spinel manganese gallate ([110] axis strained uniaxially by -3%) was studied in DFT-PBEsol, where its volume per atom equals 10.6 Å³/atom. Within DFT-PBEsol, neodymium(III) oxide (P3̄m1, #164) (ε_biax = +1.5% in the (0001) plane, all other strains zero) is found to have a net magnetization of 1.20 Bohr magnetons per atom. Within DFT-PBE, KAgZrS₃ (Cmcm, #63) (remark: doubtful) is found to have a me* of 0.81 m0. GeSi13 (R3m) (+1% biaxial strain in the (0001) plane) was studied in DFT-PBE, where its lattice strain Δd/d0 of the (0001) planes equals -0.399 %. Within GLLB-SC, a sheet of Mo2S3Se is found to have a directional harmonic mean hole mass ⟨1/mh*⟩⁻¹ of 0.589 m0. Within hybrid DFT (HSE06), a two-dimensional crystal of ordered Hf₀.₅Ti₀.₅Te₃ is found to have a calculated VBM–CBM gap of 0.00 eV. Within HSE06@PBE, pseudocubic cadmium indium selenide (biaxial ε∥ = +1%, (001) plane) is found to have a calculated direct gap Eg,dir of 1.661 eV. Experimentally, unstrained CdIn2Se4 (P-42m) has a smallest direct gap of 1.72 eV (photocurrent spectral response in a photoelectrochemical cell). Within DFT-PBEsol, ordered AlTa₀.₅Nb₀.₅O₄ (Cm, #8) (biaxial ε∥ = +2.4%, (001) plane) is found to have a volume per atom of 12.2 Å³/atom. Within DFT (r2SCAN), Sr₂RuNbO₆ (I4/m, #87) (biaxial ε∥ = +1.6%, (001) plane) is found to have a volume per atom of 12.8 Å³/atom. Zn2SSe (R3m) was studied in PET-OMAD-S+D3(BJ) (machine-learned potential), where its volume per atom equals 20.1 Å³/atom. Within mBJ, zinc selenide (R3m, #160) is found to have a directional harmonic mean hole mass ⟨1/mh*⟩⁻¹ of 0.434 m0. When ZnSe (zincblende, F-43m) is measured, the hole mass is 0.6 m_e. bismuth tantalate (Cmmm, #65) was studied in SevenNet-l3i5 (machine-learned potential), where its volume per atom equals 14.5 Å³/atom. Experiment gives BiTaO4 (Pnna) a volume of 13.72 Å³/atom (diffraction). Within DFT-PBEsol, ordered Ga₀.₅Al₀.₅As₀.₅Sb₀.₅ (R3m, #160) is found to have an E_form of -0.18 eV/atom. InB₂Sb₂As (P3m1, #156) (under an applied pressure of 6 GPa) was studied in DFT (LDA), where its volume per atom equals 19.3 Å³/atom. ordered In₀.₅GaAl₀.₅O₃ (R3, #146) was studied in SevenNet-0 (machine-learned potential), where its minimum optical phonon frequency ω_min at the Γ point (imaginary modes negative) equals 140.7 1/cm. Within DFT (r2SCAN), ordered NaAuTe₀.₅Se₀.₅ (P4mm, #99) (under an applied pressure of 1.5 GPa) is found to have a minimum optical phonon frequency ω_min at the Γ point (imaginary modes negative) of -75.31 1/cm. Within DFT-PBEsol, LCO (P4/mmm, #123) is found to have an average DOS within approximately ±0.2 eV of the Fermi level of 0.676 states/eV per atom, an avg. Fermi velocity vF of 3.142 10⁵ m/s, a spin polarisation in the vicinity of the Fermi level of -55.69 %, a maximum local spin moment of 1.761 Bohr magnetons and a total-energy difference E − E_R3̄m of 249.0 meV per atom. Within MACE-MPA-0 (machine-learned potential), Ba₂YNi₄O₈ (Cmmm, #65) (remark: without LO-TO splitting) is found to have a highest optical phonon frequency at Γ of 545 1/cm. Within DFT-PBE, TiVO₄ (Cmmm, #65) ([001] axis strained uniaxially by +3%) is found to have a longest Ti–X distance (X = first-shell neighbor) of 2.002 Å and an average Poisson strain of -1.104 %. Ba₂LaRuSe₆ (R3̄, #148) (under an applied pressure of 1.5 GPa) was studied in DFT-PBE, where its net magnetization equals 0.28 Bohr magnetons per atom. lithium orthovanadate (Pmn2₁, #31) (under an applied pressure of 12 GPa) was studied in DFT-PBEsol (remark: doubtful), where its directional harmonic mean hole mass ⟨1/mh*⟩⁻¹ equals 1.900 m0. SrCdPF (P4/nmm, #129) was studied in WC, where its calculated VBM–CBM gap equals 1.38 eV. Within DFT (r2SCAN), Hg2STe (P3m1) (-2% biaxial strain in the (0001) plane) is found to have a strain energy Es of 6.029 meV per atom and a mean in-plane normal stress in the tension-positive convention of -1.565 GPa. Within SevenNet-0 (machine-learned potential), AlB2-type vanadium diboride (P6/mmm, #191) is found to have a volume per atom of 7.9 Å³/atom. Experimentally, it has a volume of 7.93 Å³/atom (295 K, diffraction). Within DFT-PBEsol, VCuCl₂F (P2/m, #10) (remark: not the ground state) is found to have a net magnetization of 0.60 Bohr magnetons per atom. CoNi5O6 (P-3m1) (-1.2% biaxial strain in the (0001) plane) was studied in rigid-ion Morse (force field), where its volume per atom equals 9.1 Å³/atom. RuO4 (C2/c) (+1.6% uniaxial strain along [001], other dimensions held) was studied in DFT (LDA), where its calculated VBM–CBM gap equals 2.32 eV. GeSi₃C₃Sn (Cm, #8) (ε_biax = +1% in the (100) plane, all other strains zero) was studied in DFT (r2SCAN), where its average nearest-neighbour interatomic distance equals 1.992 Å, its shortest Ge–neighbor distance in the first coordination shell equals 2.284 Å and its longest Ge–X distance (X = first-shell neighbor) equals 2.504 Å. Within PBE+D3, ordered In₀.₅Ga₀.₂₅Al₀.₂₅Sb (Pmm2, #25) is found to have a me* of 0.03 m0. Within DFT-PBEsol, WBiO4 (I41/a) is found to have an E_form of -1.68 eV/atom. Within DFT-PBEsol, ordered PdGe₀.₅Si₀.₅ (Pmc2₁, #26) (+5.4% [001]/[100] shear strain) is found to have an average DOS within approximately ±0.2 eV of the Fermi level of 0.287 states/eV per atom, a strain energy Es of 11.61 meV per atom and a tangential stress of 4.500 GPa. ordered In₀.₅Al₀.₅P₀.₇₅Sb₀.₂₅ (Amm2, #38) (atomic ordering with Imm2 symmetry) was studied in DFT-PBEsol, where its volume per atom equals 24.8 Å³/atom.